* MgZnGe2O6 (R3): HSE06@PBE calculated smallest direct gap 4.983 eV
* TiCoCuAl (P4mm), +1.6% biaxial strain in the (001) plane, other dimensions held: PET-OMat-S (machine-learned potential) energy relative to the unstrained cell 5.632 meV/atom, mean in-plane stress, positive in tension 4.131 GPa
* Ta2PtCu (P4/mmm): SevenNet-l3i5 (machine-learned potential) lowest optical phonon at the zone centre (negative if imaginary) 76.13 cm⁻¹
* hexagonal InGaO3, -1.5% biaxial strain in the (11-20) plane: GLLB-SC mean electron mass 0.27 electron masses
* KFe2O3 (C2/m): PBE+U largest spin moment on one atom 4.270 μB
* TiMoSe2Te2 (Pm): PBE+D3(BJ) lattice constant a 5.985 Å, lattice constant b 3.455 Å, lattice constant c 13.16 Å, density 6.872 g/cm³, mean distance to the nearest neighbour 2.598 Å, β of the conventional cell 98.53 °
* ordered Hg0.5Zn0.5S (P6_3mc): GGA-PBEsol elastic Debye temperature 226.2 K
* Cd3S2Se (C2): PBE+D4 calculated smallest direct gap 0.669 eV
* Bi2SbGaTe6 (Cm), +0.75% biaxial strain in the (100) plane: LDA (remark: doubtful) density of states within about 0.2 eV of the Fermi level 0.133 states/eV per atom
* ThO2 (Fm-3m), +5.4% shear strain between [001] and [110]: r²SCAN calculated smallest direct gap 4.973 eV [lab value: unstrained ThO2 (fluorite (cubic), Fm-3m): band gap = 5.4 eV (single crystal, spectroscopic ellipsometry)]
* BiSbSeTe2, nanosheet, +3% uniaxial strain in its plane, at right angles to a shortest lattice vector: r²SCAN mean electron mass 0.11 electron masses
* CdZnSSe (P3m1), +2% biaxial strain in the (0001) plane, other dimensions held: GGA-PBE lowest optical phonon at the zone centre (negative if imaginary) 49.34 cm⁻¹
* Te3O4 (Pmmm), at 8 GPa: HSE03 calculated band gap 0.44 eV
* RuCo2NiSi8 (P2/m): GGA-PBEsol density of states within about 0.4 eV of the Fermi level 0.360 states/eV per atom
* HfPdSi4 (F222), at 20 GPa: GGA-PBE calculated band gap 0.00 eV
* Mg2Cd2ZnHgTe6 (C2), +0.5% biaxial strain in the (100) plane: LDA hole mass (harmonic mean over directions) 0.186 m_e, energy relative to the unstrained cell 0.209 meV/atom, mean in-plane stress, positive in tension 0.208 GPa